Computed values

1. Bi2Te2S (space group R-3m), -0.8% biaxial strain in the (0001) plane: PBE+D3(BJ) (remark: doubtful: the gap is so narrow that the bands may be crossed or inverted) calculated Eg^dir 0.143 eV [experiment: unstrained Bi2Te2S (R-3m): band gap = 0.22 eV (polycrystal, from the Seebeck coefficient against temperature)]
2. BiAlO3 (space group R3m): TPSS calculated Eg^dir 2.821 eV